DFT results

Compound  Symmetry  Case  Method  Atomic volume [Å³ per atom]  measured
magnesium orthostannate  C2/m  -  rigid-ion Morse (force field)  11.6  -
La4AsS7  P-4m2  -  hybrid DFT (HSE06)  22.7  -
V7Cr  I4/mmm  -  r²SCAN-L  13.1  -
Ir2CoNiAl4  P4mm  -  DFT (r2SCAN)  12.6  -
chalcopyrite ZnGeP2  I-42d  -  GAM  20.5  volume 20.05 Å³/atom (diffraction)
Zr3NbC2N2  R-3m  -  PET-MAD-S 1.6 (machine-learned potential)  12.2  -
PdPtSi2  Pmc21  -  hybrid DFT (HSE06)  14.8  -
Pb2SnHgSe4  P2/m  -  DFT (r2SCAN)  27.4  -
ZrV2  P6/mmm  -  DFT-LDA  15.8  ZrV2 (Fd-3m): volume 17.15 Å³/atom (diffraction)
indium(III) oxide  C2/m  at 15 gigapascals  DFT (PBEsol)  11.4  In2O3 (R-3c) at ambient pressure: volume 12.61 Å³/atom (diffraction)
Hf3TiC2Te2  P-3m1  -  DFT (PBEsol)  16.5  -
magnesium germanium phosphide  P-4m2  -  DFT (PBEsol)  21.8  -
Sc6Ni2Ru3  Immm  -  SOGGA  16.8  -
BTe  Fmm2  -  rev-vdW-DF2  21.1  -
V4Fe7RhSi4  P-43m  -  MACE-MPA-0 (machine-learned potential)  11.2  -
Mn16PbGe  C2/m  -  hybrid DFT (HSE06)  11.1  -
Hg3ZnS2Te2  P3m1  (0001) biaxial strain, ε = -2.4%  vdW-DF2  31.8  -
ZrCu4Mg  F-43m  -  hybrid DFT (HSE06)  14.7  -
Y6WO12  R-3  -1% uniaxial strain along [0001]  DFT (PBEsol)  13.2  unstrained Y6WO12 (R-3): volume 13.45 Å³/atom (diffraction)
Zr2AgAuHg4  Amm2  -  DFT (r2SCAN)  20.3  -
RhCuAl4  C2/m  -  DFT (PBEsol)  14.0  -
CaMg2S3  C2/c  -  DFT (PBEsol)  19.1  -
Au2HgGeS4  Pmn21  -  DFT (PBEsol)  22.4  -
Hf3Zr6Ti3Fe2Se4  P31m  at 1.5 gigapascals  hybrid DFT (HSE06)  18.0  -
Sm2MnTiO6  P21/c  -  PBE+U  12.5  volume 12.14 Å³/atom (diffraction)
lithium hexafluorohafnate  P-31m  at 3 gigapascals  rev-vdW-DF2  10.6  Li2HfF6 (P-31m) at ambient pressure: volume 11.06 Å³/atom (293 K, diffraction)
NiRhCu6  P4/mmm  -  DFT (PBEsol)  11.6  -
wurtzite indium(III) arsenide  -  -  DFT (PBEsol)  28.1  InAs (F-43m): volume 27.79 Å³/atom (diffraction)
TaZn7  Fm-3m  -  PET-OMAD-S (machine-learned potential)  14.5  -
YAu4Ag2  I4/mmm  -  DFT (r2SCAN)  19.4  -
C10H12N2O8S2  P-1  +1% biaxial strain in the (001) plane  rVV10  10.4  unstrained C10H12N2O8S2 (P-1): volume 10.53 Å³/atom (diffraction)
TiZn7  Fm-3m  -  DFT (PBEsol)  14.5  -